BaVGe2O7 (Cmcm) was studied in r2SCAN meta-GGA, where its calculated E_CBM − E_VBM over the mesh k-points only (may exceed the true E_g, taken as 0 if below 0.1 eV) equals 1.54 eV.

Within DFT (PBE), MgGeO3 (C2/m) (on the lattice of MgSiO3) is found to have an isotropic shear modulus μ (Hill approximation) of 70.90 GPa, a VRH-averaged elastic modulus E of 185.6 GPa, a ν_VRH of 0.309, a longitudinal wave velocity of the polycrystalline aggregate of 7.433 km s⁻¹ and an isotropic aggregate V_S of 3.910 km s⁻¹. In experiments on unstrained MgGeO3 (ilmenite structure, R-3), the longitudinal speed of sound is 7.97 km/s (polycrystal) and the transverse speed of sound is 4.21 km/s (polycrystal).

Within DFT (PBE), Co4NiAl5 (P4/m) (-1.2% biaxial strain in the (001) plane) is found to have a net spin moment of 0.11 μB per atom.

ordered Si0.5Ge0.5 (R-3m) was studied in DFT-LDA, where its N(E) within ~0.2 eV of E_F equals 0.455 states/eV per atom and its average band velocity magnitude at E_F equals 11.07 10⁵ m/s.

GeHfMg2O6 (R3) was studied in DFT (PBE) (remark: doubtful), where its directionally averaged hole effective mass (harmonic mean) equals 4.393 mₑ.

FeMnO6Y2 (P-6m2) was studied in r2SCAN meta-GGA (remark: not the ground state), where its net spin moment equals 0.89 μB per atom.

Al4PAs2Sb (Amm2) was studied in DFT (PBE), where its density equals 3.489 g/cm^3, its average nearest-neighbor distance equals 2.464 Å, its lattice constant a equals 4.102 Å, its lattice parameter b equals 8.214 Å, its c-axis length equals 11.60 Å and its average Al-site bond length (4 nearest neighbors) equals 2.515 Å.

CuS (P42/mmc) was studied in r2SCAN meta-GGA, where its N(E) within ~0.2 eV of E_F equals 0.393 states/eV per atom and its average band velocity magnitude at E_F equals 6.212 10⁵ m/s.

AuLi2Sn (F-43m) was studied in PW91, where its N(E) within ~0.2 eV of E_F equals 0.261 states/eV per atom and its average band velocity magnitude at E_F equals 10.29 10⁵ m/s.

Al2FeRu (P4/mmm) was studied in optB86b-vdW, where its N(E) within ~0.2 eV of E_F equals 0.959 states/eV per atom, its average band velocity magnitude at E_F equals 3.431 10⁵ m/s and its degree of spin polarisation around E_F equals -47.90 %.

AlLuO3 (I4/mcm) was studied in MS2 (remark: doubtful: it includes the strain energy of another functional's geometry), where its E_f equals -3.49 eV/atom.

PbSSeSn (Amm2) (-2% uniaxial deformation along [100]) was studied in HSE06@PBE, where its calculated lowest direct bandgap equals 1.077 eV.

Within HSE06@PBE, Al2As2GaP (P3m1) (+2.25% (0001) biaxial strain) is found to have a calculated lowest direct bandgap of 1.403 eV.

Al9Ta2V (Fmmm) was studied in MACE-MPA-0 (machine-learned potential), where its cell volume per atom equals 15.0 A^3/atom.

Within GFN1-xTB (tight binding), Bi4Pb7Se13 (C2/m) (-0.5% uniaxial deformation along [100]) is found to have a cell volume per atom of 26.1 A^3/atom. Experimentally, unstrained Bi4Pb7Se13 (C2/m) has a volume of 28.43 Å³/atom (100 K, diffraction).

ordered Sr0.5Ca0.5AlO3 (P4/mmm) (-1.5% uniaxial deformation along [001]) was studied in DFT (PBEsol), where its calculated band gap equals 0.00 eV.